TiTaB2 in Amm2
functional: r2SCAN+rVV10
enthalpy of formation: -0.93 eV atom⁻¹

hexagonal Al$_5$Zr$_4$B$_3$ in P$\bar{6}$m2
functional: r2SCAN+D3(BJ)-ATM
enthalpy of formation: -0.45 eV atom⁻¹

tetragonal ordered Mg$_{0.5}$Cd$_{0.5}$Se in I4$_1$/amd
functional: hybrid DFT (HSE06)
theoretical bandgap: 1.02 eV

hcp Ru in P63/mmc
functional: DFT-PBEsol
remark: without LO-TO splitting
maximum zone-center phonon frequency (no LO-TO splitting): 267 cm⁻¹

monoclinic Mg$_2$SiTeSe$_3$ in Cm
functional: SevenNet-0 (machine-learned potential)
polycrystalline shear modulus in the Voigt-Reuss-Hill approximation: 9.92 GPa
Young's modulus (Voigt–Reuss–Hill average): 26.41 GPa
frequency of the highest optical mode at Γ in the computed cell: 403.8 cm⁻¹
alloy formation enthalpy from the I$\bar{4}$2m parent compounds Mg$_2$SiSe$_4$ and Mg$_2$SiTe$_4$: 0.304 meV/atom
Poisson's ratio (Hill): 0.332
polycrystalline longitudinal sound velocity: 3.297 km/s

monoclinic GaInSSe$_2$ in Cc
functional: r2SCAN+SOC
remark: doubtful: it includes the strain energy of another functional's geometry
enthalpy of formation: -0.72 eV atom⁻¹

zircon-type scandium orthovanadate in I4$_1$/amd
functional: hybrid DFT (HSE06)
theoretical minimum direct band gap: 4.163 eV
observed: optical gap = 3.49 eV (77 K, lowest band of the luminescence excitation spectrum)

cubic RhPS in P2$_1$3, lattice fixed to that of RhPSe
functional: PBEsol+DMFT
largest lasting magnetic moment of any d shell in the paramagnetic regime: 0.000 μ_B
max. instantaneous d moment: 1.189 μ_B

tetragonal ordered Cs$_{0.5}$Li$_{0.5}$I in P4/nmm, +1.5% [001] uniaxial strain
functional: hybrid DFT (HSE06)
theoretical bandgap: 4.61 eV

ZrRhBi in F-43m
functional: DFT (r2SCAN)
m$_e$*: 1.53 m0

L12 Rh$_3$Nb
functional: DFT (LDA)
mean atomic volume: 14.0 Å³/atom
observed: volume = 14.43 Å³/atom (diffraction)

orthorhombic ordered In$_{0.2}$Al$_{0.8}$Sb in Imm2, biaxial ε$_∥$ = +1.5%, (001) plane
functional: DFT (r2SCAN)
lattice parameter a: 4.486 Å
lattice parameter b: 22.43 Å
unit cell dimension c: 6.154 Å
calculated density: 4.460 g/cm3
average distance from each atom to its closest neighbor: 2.699 Å
shortest bond length from In to its first coordination sphere: 2.812 Å

monoclinic Ba$_4$SbICl$_4$ in Cm, +1.5% [010] uniaxial strain, lateral dimensions fixed
functional: DFT (r2SCAN)
average distance from each atom to its closest neighbor: 3.214 Å
shortest bond length from Ba to its first coordination sphere: 3.064 Å
maximum first-shell bond length around barium: 3.801 Å

monoclinic AlGaZnS$_2$O$_2$ in C2, biaxial ε$_∥$ = +1%, (001) plane
functional: DFT (r2SCAN)
lowest zone-center optical phonon frequency (negative if imaginary): 107.8 cm⁻¹

tetragonal Al$_5$Rh$_3$ in P4mm
functional: DFT-PBEsol
electron-phonon resistivity at 300 K: 13.0 μΩ-cm

tetragonal MgIn$_2$Se$_4$ (magnesium indium selenide) in I$\bar{4}$2m
functional: GW (G₀W₀@HSE06)
theoretical minimum direct band gap: 2.419 eV

orthorhombic ordered Ga$_{0.25}$Al$_{0.75}$As$_{0.75}$Sb$_{0.25}$ in Amm2
functional: TASK
m$_e$*: 0.13 m0

orthorhombic Ga$_3$Rh$_6$Zr$_2$Hf in Immm
functional: DFT-PBEsol
polycrystalline longitudinal sound velocity: 5.320 km/s
v$_t$ (polycrystal): 2.663 km/s
elastic Debye temperature θ$_D$: 359.1 K

hexagonal AlTi$_2$N in P6$_3$/mmc, biaxial ε$_∥$ = -1%, (0001) plane
functional: hybrid DFT (HSE06)
remark: without LO-TO splitting
maximum zone-center phonon frequency (no LO-TO splitting): 632 cm⁻¹

monoclinic MgGeAs$_2$O$_8$ in C2/m
functional: DFT (r2SCAN)
remark: doubtful
hole effective mass m$_h$* harmonically averaged over directions: 2.003 m0

tetragonal Bi$_4$AgAu in P4/mmm
functional: DFT-PBEsol
bulk elastic modulus: 70 GPa

monoclinic ordered SnYCuAs$_{1.5}$P$_{0.5}$ in Cm
functional: PET-MAD-S 1.6 (machine-learned potential)
bulk elastic modulus: 69 GPa

tetragonal Al$_3$Fe$_2$Mn in P4/mmm
functional: hybrid DFT (HSE06)
remark: doubtful: it relaxed to a cell whose proportions differ from the given one's by over 8%
C$_{44}$: 68.29 GPa
maximum atom-resolved spin moment: 4.149 μ_B

tetragonal Hf$_4$CN$_3$ in P4/mmm
functional: mBEEF
density of states within about 0.2 eV of the Fermi energy: 0.256 states/eV per atom